DFT-PBE run on anticotunnite Na2S finished: E_form = -1.05 eV/atom; vs experiment: Na2S (Fm-3m): formation enthalpy = -89.8 kcal/mol (291 K)
revPBE run on Li2Ti3NbO8 (R-3m) (remark: doubtful: it includes the strain energy of another functional's geometry) finished: E_form = -2.66 eV/atom
PET-OMat-S+D3(BJ) (machine-learned potential) run on AlB3N2P2 (Imm2) finished: E_form = -0.23 eV/atom
PET-MAD-S 1.6+D3(BJ) (machine-learned potential) run on Ga4Te2SeS (P3m1) finished: E_form = -0.55 eV/atom
DFT-PBEsol run on In5AlAs4N2 (Pmm2) finished: E_form = -0.10 eV/atom
DFT-PBE run on K3NaW2O6 (P-3) (remark: doubtful: it includes the strain energy of another functional's geometry) finished: E_form = -1.84 eV/atom
PBE+D3 run on Mg3Cd2O5 (Immm) (remark: doubtful: it includes the strain energy of another functional's geometry) finished: E_form = -2.02 eV/atom
DFT-PBE run on InAlO3 (R-3c) finished: E_form = -2.18 eV/atom
PBE+D3(BJ) run on VWN2Se2 (P4/mmm) finished: E_form = -0.39 eV/atom
DFT-PBE run on PbAl2HfO6 (R32) (remark: doubtful: it includes the strain energy of another functional's geometry) finished: E_form = -2.56 eV/atom
PW91 run on SnZrTiS6, 2D sheet finished: E_form = -1.08 eV/atom
DFT-PBEsol run on NbMoPt2 (Pmm2) finished: E_form = -0.53 eV/atom
PET-OMAD-S (machine-learned potential) run on CsPbIBr2 (P4/mmm) finished: E_form = -1.30 eV/atom
PBE+U run on Na2Cr3TaO8 (R-3m) finished: E_form = -2.53 eV/atom
AM05 run on Ti3Ta3C4Si2 (P3m1) finished: E_form = -0.81 eV/atom
DFT-PBEsol run on Ni3TeO6 (R3) finished: E_form = -0.89 eV/atom; vs experiment: formation enthalpy = -1265 kJ/mol (powder, 298 K, transpiration vapour pressure)
DFT (r2SCAN) run on SnSi2 (P-3m1) finished: E_form = 0.21 eV/atom
DFT-PBEsol run on NbIn7 (Im-3m) (remark: doubtful: it includes the strain energy of another functional's geometry) finished: E_form = 0.19 eV/atom
PW91 run on TaVO5 (Pmc21) finished: E_form = -2.61 eV/atom
PW91 run on MgCd2ZnO4 (Amm2) (remark: doubtful: it includes the strain energy of another functional's geometry) finished: E_form = -1.52 eV/atom
PET-OMat-S (machine-learned potential) run on YNi (Pm-3m) finished: E_form = -0.38 eV/atom
RPBE run on ScIn2AlO6 (R3) (remark: doubtful: it includes the strain energy of another functional's geometry) finished: E_form = -2.16 eV/atom
PBE+D3(BJ) run on Hf2ZrTaSe8 (P2/m) finished: E_form = -1.18 eV/atom
MACE-MPA-0 (machine-learned potential) run on spinel CdIn2O4 (Fd-3m) finished: E_form = -1.61 eV/atom